## ZrSnS3Se in P3m1, on the lattice of VSnS3Se
PBE+D3(BJ) results
computed energy band gap: 0.0 eV

## HfZrTi2Si4 in Pmm2
MACE-MPA-0 (machine-learned potential) results
E_f: -0.5 eV atom⁻¹

## InGa3N3As in P3m1
DFT-PBE results
cell volume per atom: 15 A^3/atom

## Al in Fm-3m
PW91+SOC results
computed energy band gap: 0.0 eV
experiment: band gap = 0 eV (a metal, no gap)

## hexagonal lanthanum oxysulfide, +2.4% (11-20) biaxial strain, out-of-plane dimension fixed
PET-OMat-S (machine-learned potential) results
strain energy: 15.03 meV atom⁻¹
average in-plane stress (tensile positive): 4.788 GPa

## TiMnS4 in P2_1/c
MACE-MPA-0 (machine-learned potential) results
isotropic shear modulus μ (Hill approximation): 30.95 GPa
Hill-averaged Young's modulus: 70.66 GPa

## Mg3Bi in Pm-3m, on the lattice of Mg3Sb
DFT-PBEsol results
remark: doubtful
mean Fermi velocity ⟨v_F⟩: 9.913 10⁵ m/s

## Si2N2O in Cmc21, +2% uniaxial strain along [100]
DFT-PBE results
cell parameter a: 9.145 angstrom
unit-cell parameter b: 5.511 angstrom
unit-cell parameter c: 4.882 angstrom
calculated density: 2.705 g/cm^3
mean nearest-neighbour distance: 1.684 angstrom
shortest Si–neighbor distance in the first coordination shell: 1.650 angstrom
experiment: Si2N2O (Cmc21): a = 8.843, b = 5.473, c = 4.835 Å (on the paper's own axes); unstrained Si2N2O (sinoite, Cmc21): density = 2.84 g/cm³ (calculated density)

## W2Ti2SeSTe6 in Pm, +1.5% (001) biaxial strain, out-of-plane dimension fixed
DFT-PBEsol results
electronic density of states near the Fermi level (within about 0.4 eV): 0.439 states/eV per atom

## Ge3Cl8 in P2_1/c, under uniaxial strain of -0.8% in the [010] direction
rev-vdW-DF2 results
cell volume per atom: 24 A^3/atom

## 3R-copper indium oxide, +1% (10-10) biaxial strain
DFT-PBEsol results
remark: doubtful: the gap is so narrow that the bands may be inverted
electron effective mass: 0.48 m0

## tetragonal perovskite lead titanate, -2.4% (001) biaxial strain
TPSS results
computed energy band gap: 1.6 eV

## VW3S8 in Imm2
PBE+D3(BJ) results
E_f: -1.0 eV atom⁻¹

## In2O3 in P3121, -0.5% biaxial strain in the (11-20) plane
DFT (r2SCAN) results
strain component in the direction normal to (11-20): 0.459 %

## W2IrNi in Pmmm
DFT (LDA) results
electronic density of states near the Fermi level (within about 0.2 eV): 0.729 states/eV per atom
mean Fermi velocity ⟨v_F⟩: 3.858 10⁵ m/s

## CdCu4S5 in R3m
DFT-PBEsol results
electronic density of states near the Fermi level (within about 0.2 eV): 0.723 states/eV per atom